Computed values

At the GGA-PBEsol level, TiSiO4 in Cmmm, orthorhombic (+1.5% (001) biaxial strain, out-of-plane dimension fixed) shows a computed minimum direct band gap of 1.067 eV.
According to GLLB-SC, HCdOCl in P6_3mc, hexagonal has a computed minimum direct band gap of 4.758 eV.
According to GGA-PBE, ordered Zr0.25Hf0.75O2 in C222, orthorhombic has a computed minimum direct band gap of 4.271 eV.
At the TASK level, CdSn5S6 in Pm, monoclinic shows a computed minimum direct band gap of 1.388 eV.
According to r²SCAN, 1T-HfS2 in P-3m1, trigonal ((0001)-plane biaxial strain: -3%) has a computed minimum direct band gap of 1.700 eV.
According to PBE0@PBE, a 2D form of ordered In0.5Ga0.5Se0.5Te0.5 (ε_biax = +1.2% in plane) has a computed minimum direct band gap of 1.834 eV.
According to HSE, MgHfO3 in P4mm, tetragonal (lattice fixed to that of MgTiO3) has a computed minimum direct band gap of 4.165 eV.
At the HSE level, Sr3Al3Si2TaO14 in P321 (on the lattice of Sr3Ga3Si2TaO14) shows a computed minimum direct band gap of 6.313 eV.
According to TASK, As2O2Te in R3m has a computed minimum direct band gap of 1.052 eV.
According to GGA-PBEsol, GeSiN2O in P2_1, monoclinic ((001)-plane biaxial strain: +1.2%) has a computed minimum direct band gap of 3.642 eV.
At the GGA-PBE level, β-tridymite SiO2 in P63/mmc shows a computed minimum direct band gap of 5.429 eV. In experiments on SiO2 (P42/mnm), the optical gap is 8.75 eV (single crystal, 290 K, optical absorption threshold).
At the GW (G0W0 from PBEsol) level, SiPBr in Ima2 (+3% uniaxial strain along [001]) shows a computed minimum direct band gap of 2.216 eV.
According to GGA-PBE, Ca4NSbBr2 in I-4m2, tetragonal has a computed minimum direct band gap of 1.510 eV.
According to GGA-PBE, HfZr2SiO8 in C222, orthorhombic (lattice fixed to that of HfZr2TiO8) has a computed minimum direct band gap of 3.499 eV.
At the GW (G0W0 from PBE) level, Ca2ZrTiO6 in P4mm shows a computed minimum direct band gap of 4.631 eV.
According to HSE06@PBE, ordered Ba0.5Sr0.5HfO3 in Pmm2, orthorhombic ((100)-plane biaxial strain: +3%) has a computed minimum direct band gap of 5.667 eV.
According to HSE, InGa2As3 in Imm2 (at 0.5 GPa) has a computed minimum direct band gap of 0.998 eV.
At the PBE0 level, InGaAlP3 in P3m1, trigonal shows a computed minimum direct band gap of 2.734 eV.
At the optB88-vdW level, Rb3NbO8 in I-42m, tetragonal ((100)-plane biaxial strain: -0.5%) shows a computed minimum direct band gap of 3.020 eV.
At the GGA-PBE level, a 2D form of BiSbSe2Te shows a computed minimum direct band gap of 1.178 eV.
At the GGA-PBE level, GeSiO4 in R-3m shows a computed minimum direct band gap of 3.947 eV.
At the GW (G0W0 from PBE) level, Na2AuP in Cmcm, orthorhombic (+0.5% [001] uniaxial strain) shows a computed minimum direct band gap of 0.580 eV.
At the r²SCAN level, Pb2O3 in P21/c shows a computed minimum direct band gap of 1.500 eV.
According to MS2, ordered Sn0.5Ge0.5O2 in Cmmm, orthorhombic (strained +2.25% in shear between [100] and [001]) has a computed minimum direct band gap of 1.342 eV.
At the HSE06@PBE level, cristobalite-type BPO4 in I-4, tetragonal ((001)-plane biaxial strain: -3%) shows a computed minimum direct band gap of 9.672 eV.
At the r2SCAN+D3(BJ) level, a 2D form of InGa5Te6 (ε_biax = -1.2% in plane) shows a computed minimum direct band gap of 1.751 eV.
According to HSE, SrZrO3 in Imma has a computed minimum direct band gap of 5.362 eV.
At the HSE06@PBE level, ordered Ge0.5Si2.5N4 in Pm, monoclinic (+3% [010] uniaxial strain, lateral dimensions fixed) shows a computed minimum direct band gap of 5.269 eV.
According to PBEsol+U, BaPbTi2O6 in Pmm2 has a computed minimum direct band gap of 2.214 eV.
According to HSE06@PBE, KLaHf2O6 in P4/mmm, tetragonal has a computed minimum direct band gap of 5.461 eV.
At the PBE0@PBE level, BiTeI in P2_1/c, monoclinic shows a computed minimum direct band gap of 2.179 eV. Experiment gives BiTeI (P-3m1) a band gap of 0.38 eV.
According to r2SCAN+D3(BJ), wurtzite AlP in P63mc (at 1.5 GPa) has a computed minimum direct band gap of 3.014 eV. Experimentally, AlP (F-43m) at ambient pressure has a smallest direct gap of 3.62 eV (experimental value from Madelung's handbook).